First-principles data

## scandium tellurate (space group P4_2/mnm)
GGA-PBE results
V/N: 12.1 Å3/atom

## magnesium indium sulfide (space group P3m1)
r²SCAN results
E_form: -0.96 eV atom⁻¹

## cadmium hexafluorozirconate (space group Fm-3m)
HSE results
E_form: -3.36 eV atom⁻¹

## hafnium gallium carbide (Hf4GaC3) (space group P3m1)
r²SCAN results
net magnetization: 0.00 Bohr magnetons per atom

## sodium lutetium selenide (NaLuSe2) (space group R-3m)
r²SCAN+rVV10 results
D_calc: 6.13 g cm⁻³
energy relative to the most stable decomposition products: -154 meV/atom
atomization energy per atom: 4.71 eV atom⁻¹

## YbLuMgSi2 (space group Cmmm)
r²SCAN results
calculated bandgap energy: 0.00 eV

## sodium gadolinium bromide (Na3GdBr6) (space group R-3)
r²SCAN+rVV10 results
E_form: -1.90 eV atom⁻¹

## manganese tin oxide (Mn2SnO6) (space group P4_2/mnm)
r²SCAN+rVV10 results
current spin polarization P (maximized over direction): 0.0 %
maximum altermagnetic spin splitting: 0.00 eV
mean altermagnetic band splitting: 0.000 eV
stabilization energy of the best altermagnetic state over the best non-altermagnetic state: -13.1 meV per magnetic atom

## strontium copper sulfide (Sr10Cu2S7) (space group P-3m1), no spin
r²SCAN results
D_calc: 3.59 g cm⁻³
atomization energy per atom: 4.26 eV atom⁻¹
N(E_F): 0.195 per eV per atom

## cesium bismuth iron oxide (CsBiFe2O5) (space group P2/c)
r²SCAN+U results
V/N: 15.8 Å3/atom

## KTe3 (space group Cmcm)
optB86b-vdW results
V/N: 36.4 Å3/atom

## CHONS (space group P-1)
r²SCAN+D4 results
D_calc: 1.94 g cm⁻³
energy relative to the most stable decomposition products: 386 meV/atom

## Na4CuF6 (space group P-1)
r²SCAN results
calculated direct band gap: 1.72 eV

## lithium strontium nickel oxide (LiSr2NiO6) (space group Fm-3m)
r²SCAN results
D_calc: 4.97 g cm⁻³
atomization energy per atom: 4.41 eV atom⁻¹
N(E_F): 0.85 per eV per atom

## CoOsSbO6 (space group P4_2nm)
r²SCAN results
E_form: -1.31 eV atom⁻¹

## silver antimonide (Ag3Sb) (space group Pm-3m)
r²SCAN results
E_form: 0.05 eV atom⁻¹
experimental value: Ag3Sb (Pmm2): formation enthalpy = 1.13 kJ/mol (powder, EMF of galvanic cells against temperature)

## cesium iron chromium telluride (CsFeCrTe3) (space group Cmcm)
r²SCAN+rVV10 results
D_calc: 5.51 g cm⁻³
energy relative to the most stable decomposition products: 44 meV/atom
atomization energy per atom: 3.40 eV atom⁻¹
N(E_F): 0.40 per eV per atom

## barium cobalt manganese sulfide (BaCoMnS4) (space group I-4)
r²SCAN results
calculated bandgap energy: 0.36 eV

## Cs2CrI4 (space group P21/c)
r²SCAN+rVV10 results
D_calc: 4.27 g cm⁻³
energy relative to the most stable decomposition products: 68 meV/atom
atomization energy per atom: 2.82 eV atom⁻¹

## Li3Yb3Sb2As (space group P-62m)
r²SCAN results
D_calc: 6.85 g cm⁻³
energy relative to the most stable decomposition products: 21 meV/atom
atomization energy per atom: 3.17 eV atom⁻¹
N(E_F): 0.11 per eV per atom

## scandium ruthenium arsenide (ScRuAs) (space group P-62m)
r²SCAN+rVV10 results
D_calc: 7.64 g cm⁻³
energy relative to the most stable decomposition products: -4 meV/atom
atomization energy per atom: 5.73 eV atom⁻¹
N(E_F): 0.31 per eV per atom

## BeGeF4 (space group P2_1/m)
HSE results
calculated direct band gap: 6.86 eV

## radium barium gold arsenide (Ra4Ba2Au3As3) (space group I4/mmm)
r²SCAN+rVV10 results
net magnetization: 0.00 Bohr magnetons per atom

## Ag3Mn4O8 (space group P2/m)
r²SCAN+U results
net magnetization: 0.00 Bohr magnetons per atom

## half-Heusler TiPdSn (space group F-43m)
HSE06 under pressure (with r²SCAN's cells and pressures) results
derivative of the HSE06 energy gap with respect to ln V: -0.90 eV
change in the lowest direct HSE06 energy gap per unit volumetric strain: -2.47 eV

## Ta4Mo5 intermetallic (space group P-3m1)
r²SCAN results
V/N: 16.5 Å3/atom

## potassium platinum hydride (K2PtH2) (space group I4/mmm)
r²SCAN results
E_form: -0.39 eV atom⁻¹

## Rh5In6 intermetallic (space group P4/mmm)
GGA-PBE results
V/N: 18.2 Å3/atom

## BaBePH (space group P3m1)
derived from diffusion Monte Carlo on cohesion (with LDA's fixed nodes, against PBE) results
decrease in cohesive energy E_coh with diffusion Monte Carlo (DMC): 0.07 eV atom⁻¹

## Rb9Te10 (space group P2/m)
r²SCAN+rVV10 results
E_form: -0.94 eV atom⁻¹

## hydrogen silsesquioxane (space group I2_13)
r²SCAN results
calculated bandgap energy: 7.70 eV

## Rb2Co3S4 (space group Ibam)
r²SCAN results
maximum on-site magnetic moment: 2.18 Bohr magnetons
μ_0M: 0.00 T
energy change from FM to the most stable non-FM ordering: -149 meV per magnetic atom